CdIn2GeN4 [I-42m] | DFT-HSE06 | computed E_gap 1.15 eV
BaTaO3 [Pm-3m] | DFT-PBEsol | computed E_gap 0.00 eV
SbTe2 [P-3m1] | r2SCAN+rVV10 | computed E_gap 0.00 eV
ZrCoZn [Imma] | DFT-r2SCAN | computed E_gap 0.00 eV
ScFeAl [Amm2] | DFT-r2SCAN | computed E_gap 0.00 eV
Zn3Al2S6 [C2] | DFT-r2SCAN | computed E_gap 3.22 eV
monoclinic YNbO4 | DFT-r2SCAN | computed E_gap 4.14 eV; vs lab value: band gap = 4.1 eV
Ga3AlP4 [I-42m] | DFT-HSE06 | computed E_gap 2.27 eV
MgHgSe2 [Pmn21] | DFT-r2SCAN | computed E_gap 0.87 eV
zircon ScVO4 | DD-RSH-CAM | computed E_gap 5.45 eV; vs lab value: optical gap = 3.49 eV (77 K, lowest band of the luminescence excitation spectrum)
SrCa2O3 [P-3m1] | DFT-HSE06 | computed E_gap 5.00 eV
YFe4Si2 [Pnnm], without spin polarization | DFT-r2SCAN | computed E_gap 0.00 eV
rooseveltite (BiAsO4) | DFT-HSE06 | computed E_gap 4.82 eV
Ba6ZrS8 [Fm-3m] | DFT-r2SCAN | computed E_gap 2.61 eV
AuIn3O6 [P-1] | TASK | computed E_gap 2.30 eV
CaNi4O8 [R-3m] | r2SCAN+U | computed E_gap 0.63 eV
La8Ge5Te [I-4] | DFT-r2SCAN | computed E_gap 0.00 eV
Zr4BN3 [Pm-3m] | DFT-r2SCAN | computed E_gap 0.00 eV
orthorhombic perovskite YScO3 | DFT-r2SCAN | computed E_gap 5.06 eV; vs lab value: YScO3 (phase not stated): band gap = 5.8 eV (film, co-sputtered on Ge)
CaO | DFT-HSE06 | computed E_gap 5.31 eV; vs lab value: band gap = 7.09 eV (rock-salt)
zinc-blende ZnS | DFT-r2SCAN | computed E_gap 2.70 eV; vs lab value: band gap = 3.68 eV (zincblende, 300 K)
TaMo [Cmmm] | DFT-r2SCAN | computed E_gap 0.00 eV
La3Mg7Ga4 [C2/m] | DFT-r2SCAN | computed E_gap 0.00 eV
MnCoGa [I4mm] | DFT-r2SCAN | computed E_gap 0.00 eV
AlGeSe [R-3m] | DFT-HSE06 | computed E_gap 1.38 eV
MgWRh2 [I4/mmm] | DFT-r2SCAN | computed E_gap 0.00 eV
KGdThTe6 [Imm2] | DFT-HSE06 | computed E_gap 0.59 eV
Co3InSn2 [P-6m2] | DFT-r2SCAN | computed E_gap 0.00 eV
CdBeS2 [Pna2_1] | DFT-HSE06 | computed E_gap 3.60 eV
orthorhombic CaHfO3 [Pnma] | DFT-HSE06 | computed E_gap 6.15 eV
Fe5Ni4 [I4/mmm] | DFT-r2SCAN | computed E_gap 0.00 eV
rock-salt PbTe [Fm-3m] | DFT-HSE06 | computed E_gap 1.15 eV; vs lab value: band gap = 0.3 eV (rock-salt)